DFT results

In experiments on unstrained ScAs (Fm-3m), the resistivity is 219 μΩ cm (powder, 300 K, four-lead). DFT (r2SCAN) predicts that rock-salt ScAs (Fm-3m) (+2% biaxial strain in the (001) plane) has a phonon-limited resistivity at 300 K of 21 μΩ cm. DFT (PBEsol) gives Nb₂CGa MAX phase a phonon-limited resistivity at 300 K of 21 μΩ cm. DFT (r2SCAN) gives In₂Li₃ (R3̄m, #166) a phonon-limited resistivity at 300 K of 12 μΩ cm. DFT (PBEsol) predicts that Al₃AgCo (P3m1, #156) has a phonon-limited resistivity at 300 K of 8 μΩ cm. When ScS (Fm-3m) is measured, the resistivity is 20 μΩ cm (300 K). DFT (r2SCAN) gives rock-salt ScS a phonon-limited resistivity at 300 K of 34 μΩ cm. DFT (PBEsol) predicts that SnCuAg₂ (I4̄m2, #119) has a phonon-limited resistivity at 300 K of 9 μΩ cm. DFT (PBEsol) predicts that MoTaN (P3m1, #156) has a phonon-limited resistivity at 300 K of 33 μΩ cm. DFT (PBEsol) gives D03 Mg₃La a phonon-limited resistivity at 300 K of 21 μΩ cm. DFT (PBEsol) gives NbRuSi (F-43m) (remark: doubtful) a phonon-limited resistivity at 300 K of 66 μΩ cm. Measurements on unstrained AlTi2N (P63/mmc) find a resistivity of 39 μΩ cm (295 K). DFT (PBEsol) gives AlTi₂N MAX phase (ε_biax = -2.4% in the (0001) plane) a phonon-limited resistivity at 300 K of 16 μΩ cm. DFT (PBEsol) gives CsCl-type MgAu a phonon-limited resistivity at 300 K of 6 μΩ cm. Measurements on unstrained Be (hexagonal, P63/mmc) find a resistivity of 4 μΩ cm. DFT (r2SCAN) gives Be (P6₃/mmc, #194) (+2.4% uniaxial deformation along [0001], cell otherwise fixed) (remark: doubtful) a phonon-limited resistivity at 300 K of 4 μΩ cm.